First-principles data

Compound, Space group, System, experimental value, Method, Remark, Result
Al4YSr, I-4m2, -, -, SevenNet-0 (machine-learned potential), -, cell volume per atom 24.7 A^3/atom
Rb2TeSOF4, Cm, -, -, r2SCAN+D4, -, formation enthalpy -2.03 eV per atom
SrCaCdAsSb, Cmc21, -1% uniaxial strain along [100], -, MS0, -, strain-induced change in total energy 0.768 meV atom⁻¹; uniaxial stress σ (positive in tension) -0.797 GPa
Ag4KNBr2, R-3m, -, -, OFR2, -, calculated band gap Eg 0.00 eV
InCuSb, P4/nmm, -, -, rSCAN, -, calculated band gap Eg 0.00 eV
TlAsF6, R-3, "(11-20) biaxial strain, ε = -3%", -, PET-OMat-S (machine-learned potential), -, strain-induced change in total energy 2.953 meV atom⁻¹; average in-plane stress (σxx + σyy)/2 (tensile > 0) -1.050 GPa
ordered Sn0.25Si0.75, P2/m, constrained to the GeSi3 lattice, -, PBEsol, -, D(E) averaged from about 0.2 eV below to about 0.2 eV above EF 0.095 states/eV per atom
Al2WTi3, P4/mmm, -, -, r2SCAN, -, formation enthalpy -0.33 eV per atom
Zn3Cd3SeTe5, P3m1, -, -, MN15-L, -, calculated band gap Eg 0.82 eV
NiSr2BaO4, C2/c, 7.5 GPa, -, revM11, -, calculated band gap Eg 8.94 eV
IrMo2Si3, P4/mmm, -, -, PET-OMat-S (machine-learned potential), -, cell volume per atom 13.8 A^3/atom
SiSe2, Ibam, -, SiSe2 (phase not stated): band gap 2.4 eV, DD-PBE0, -, calculated band gap Eg 3.51 eV
Ga5P4As, R3m, -, -, PBEsol, -, minimum optical phonon frequency ω_min at the Γ point (imaginary modes negative) 50.83 cm^-1
CaF2, P42/mnm, -, "CaF2 (Fm-3m): thermal conductivity 9.2 W/(m K) (295 K); CaF2 (fluorite, Fm-3m): thermal conductivity 10 W/(m K) (273 K), thermal conductivity 9.7 W/(m K) (300 K)", PET-MAD-S 1.6 (machine-learned potential), -, average κL at 300 K 6.848 W/m·K; lattice thermal conductivity perpendicular to the c axis at 300 K 5.717 W/m·K; lattice thermal conductivity parallel to c (300 K) 9.109 W/m·K; Tr(κL)/3 at 300 K with zero isotopic mass variance 6.867 W/m·K
HfCa6Se2S6, Fm-3m, -, -, PET-OMat-S (machine-learned potential), -, formation enthalpy -2.00 eV per atom
TlSiTe3, P-31m, -, -, r2SCAN+rVV10, -, calculated band gap Eg 0.00 eV
HgPb4TeSe4, I4/m, -, -, r2SCAN, without LO-TO splitting, highest optical phonon frequency at Γ 127 cm^-1
Sc2AlF9, P-3m1, -, -, r2SCAN, -, static k value 6.4
ordered Ge0.75Si0.25, P-4m2, -, -, PBEsol, -, cell volume per atom 22.0 A^3/atom
Cu2ScMg, Fm-3m, -, -, HSE06, -, cell volume per atom 16.4 A^3/atom
AlInRb2S4, P2/m, -, -, PBEsol, -, cell volume per atom 23.1 A^3/atom
YLiTe2, I41/amd, -, -, r2SCAN, -, cell volume per atom 29.0 A^3/atom
AlTi4MgC2, P-6m2, -, -, HSE06, -, formation enthalpy -0.71 eV per atom
VTiC, P4/nmm, -, -, HSE06, -, cell volume per atom 11.4 A^3/atom
FeMn2Ta3, P4/mmm, -, -, r2SCAN, -, minimum optical phonon frequency ω_min at the Γ point (imaginary modes negative) 85.09 cm^-1
Ti2CSi, Pmc21, -, -, r2SCAN, -, cell volume per atom 11.8 A^3/atom
CuSi2, P4/mmm, -, -, WC, -, cell volume per atom 13.9 A^3/atom
CoPt2W, Cmmm, -, -, r2SCAN, -, unit-cell parameter a 3.849 Å; unit-cell parameter b 3.853 Å; cell parameter along the c axis 7.779 Å; density 18.22 g/cm³; mean NN distance 2.709 Å; mean Co–neighbor distance (12 nearest neighbors) 2.711 Å
Al4NP2Sb, P-4m2, "(110) biaxial strain, ε = +1.6%", -, HSE06, without LO-TO splitting, highest optical phonon frequency at Γ 501 cm^-1
Zn3V2, P-1, -, -, HISS, doubtful, cell volume per atom 14.6 A^3/atom
HfTiTe4, P2/m, -, -, r2SCAN+rVV10, -, formation enthalpy -0.90 eV per atom
ordered K0.75Rb0.25I, Cmmm, -, -, DD-RSH-CAM, -, calculated lowest direct band-gap energy E_dir 6.573 eV